{"compound": "BaZnSi3", "space_group": "I-4m2, No. 119", "method": "PBEsol", "electrical resistivity at 300 K [micro-ohm cm]": 30.3}
{"compound": "CsZnInBr4Cl2", "space_group": "C2, No. 5", "method": "r2SCAN", "calculated energy gap [eV]": 3.56}
{"compound": "MgCdZn3S5", "space_group": "R3m, No. 160", "method": "LDA", "formation energy [eV atom⁻¹]": -0.96}
{"compound": "Sc2NiAl", "space_group": "Pmm2", "method": "r2SCAN", "lattice parameter along the a axis [angstrom]": 3.253, "b-axis lattice constant [angstrom]": 4.531, "unit-cell parameter c [angstrom]": 4.810, "crystallographic density Dx [g cm⁻³]": 4.112, "average nearest-neighbor distance [angstrom]": 2.711}
{"compound": "HfZr2SnC4", "space_group": "P3m1", "method": "LAK", "remark": "doubtful: it includes the strain energy of another functional's geometry", "formation energy [eV atom⁻¹]": -0.16}
{"compound": "Mg2Pb3", "space_group": "R-3m, No. 166", "system": "+3.6% shear strain between [0001] and [11-20]", "method": "PET-OMAD-S (machine-learned potential)", "strain energy [meV atom⁻¹]": 0.133, "shear stress [GPa]": -0.001}
{"compound": "RbTaSI4", "space_group": "C2, No. 5", "system": "on the lattice of RbTaSBr4", "method": "DD-r2SCANH", "calculated energy gap [eV]": 1.84}
{"compound": "CaTiCu2", "space_group": "P4/mmm", "method": "r2SCAN", "electronic DOS in a window of about ±0.2 eV centered on the Fermi energy [states/eV per atom]": 0.754, "mean Fermi velocity ⟨vF⟩ [10⁵ m/s]": 3.009, "spin polarisation near the Fermi level [%]": 17.33, "highest spin moment of any atom [μB]": 0.413, "Drude plasma energy ħω_p averaged over directions [eV]": 3.707, "bare in-plane plasma frequency ωp,ab [eV]": 4.226}
{"compound": "WCo2", "space_group": "Fd-3m, No. 227", "system": "on the lattice of TaCo2", "method": "r2SCAN", "net magnetic moment μ [μ_B/atom]": 1.40}
{"compound": "RuCuAl2", "space_group": "Fm-3m", "method": "HSE06", "calculated energy gap [eV]": 0.00}
{"compound": "LuTaC2", "space_group": "R-3m", "method": "r2SCAN", "electronic DOS in a window of about ±0.2 eV centered on the Fermi energy [states/eV per atom]": 0.138, "Drude plasma energy ħω_p averaged over directions [eV]": 3.537, "bare in-plane plasma frequency ωp,ab [eV]": 3.507, "Drude plasma energy ħω_p along the c axis [eV]": 3.596, "⟨ρλ⟩ (orientational average) [10⁻¹⁶ Ω m²]": 27.00, "product of resistivity and electron mean free path in the ab plane [10⁻¹⁶ Ω m²]": 27.88}
{"compound": "SnPbGe3Si3", "space_group": "Pm", "system": "+2% biaxial strain in the (001) plane, other dimensions held", "method": "PBEsol", "lowest q = 0 optical phonon frequency ν_opt (minus sign if imaginary) [cm-1]": 40.75}
{"compound": "wurtzite cadmium(II) sulfide", "space_group": "P6_3mc, No. 186", "experiment": "volume = 25.12 Å³/atom (diffraction)", "method": "PET-MAD-S 1.6 (machine-learned potential)", "volume per atom [Å3/atom]": 25.4}
{"compound": "Pb5Au2O8", "space_group": "I4/mmm, No. 139", "method": "HSE06", "calculated energy gap [eV]": 0.63}
{"compound": "TaNbVN3", "space_group": "P3, No. 143", "method": "PBEsol", "electrical resistivity at 300 K [micro-ohm cm]": 24.8}
{"compound": "Mg2Pd2Al", "space_group": "Immm, No. 71", "method": "HSE06", "electronic DOS in a window of about ±0.2 eV centered on the Fermi energy [states/eV per atom]": 0.335}
{"compound": "PbMn2I6", "space_group": "C2/m, No. 12", "method": "PBEsol+SOC", "net magnetic moment μ [μ_B/atom]": 1.11}
{"compound": "Zn2Ga2Sn", "space_group": "P-3m1, No. 164", "method": "r2SCAN", "volume per atom [Å3/atom]": 19.8}
{"compound": "IrGe2", "space_group": "P6/mmm, No. 191", "method": "HISS+SOC", "lowest q = 0 optical phonon frequency ν_opt (minus sign if imaginary) [cm-1]": -112.3}
{"compound": "Ga3AlP4", "space_group": "R3m, No. 160", "method": "HSE06", "calculated minimum direct band gap [eV]": 2.700}
{"compound": "PbCdSn2Se4", "space_group": "C2/m, No. 12", "method": "TASK", "calculated energy gap [eV]": 1.00}
{"compound": "TlZnInI2Br4", "space_group": "C2", "method": "HSE06", "calculated minimum direct band gap [eV]": 3.184, "reciprocal of the direction-averaged inverse hole effective mass [mₑ]": 0.752}
{"compound": "K2GaInO4", "space_group": "P2/m, No. 10", "method": "PBEsol", "effective mass of electrons [mₑ]": 0.31}
{"compound": "In5PBi2Sb2", "space_group": "C2/m, No. 12", "method": "PBEsol", "formation energy [eV atom⁻¹]": 0.01}
{"compound": "In2Al2S2TeSe", "space_group": "Pm, No. 6", "method": "PBEsol", "compression modulus [GPa]": 27}
{"compound": "vanadium aluminium carbide MAX phase", "experiment": "formation enthalpy = -188.3 kJ/mol (298 K, from measured equilibrium temperature)", "method": "HSE06", "remark": "doubtful: it includes the strain energy of another functional's geometry", "formation energy [eV atom⁻¹]": -0.64}
{"compound": "SrPt5", "space_group": "P6/mmm, No. 191", "experiment": "volume = 18.35 Å³/atom (diffraction)", "method": "PET-OMat-S (machine-learned potential)", "volume per atom [Å3/atom]": 19.1}
{"compound": "Li2BaCaP2", "space_group": "P-3m1, No. 164", "method": "PBE0", "lowest q = 0 optical phonon frequency ν_opt (minus sign if imaginary) [cm-1]": 85.69}
{"compound": "V2MoRu", "space_group": "P4/mmm, No. 123", "system": "on the lattice of Nb2MoRu", "method": "r2SCAN", "electronic DOS in a window of about ±0.2 eV centered on the Fermi energy [states/eV per atom]": 0.531, "mean Fermi velocity ⟨vF⟩ [10⁵ m/s]": 3.725}
{"compound": "Pb3FeNb2O9", "space_group": "P-3m1, No. 164", "method": "PBEsol", "remark": "doubtful", "electronic DOS in a window of about ±0.4 eV centered on the Fermi energy [states/eV per atom]": 0.196, "spin polarisation near the Fermi level [%]": -88.59, "highest spin moment of any atom [μB]": 3.595}
{"compound": "Hf2GaSb3", "space_group": "P-4m2", "system": "at 3 GPa", "method": "SevenNet-0 (machine-learned potential)", "lowest q = 0 optical phonon frequency ν_opt (minus sign if imaginary) [cm-1]": 53.58}
{"compound": "SrPbF6", "space_group": "P312", "method": "PET-MAD-S 1.6 (machine-learned potential)", "compression modulus [GPa]": 21}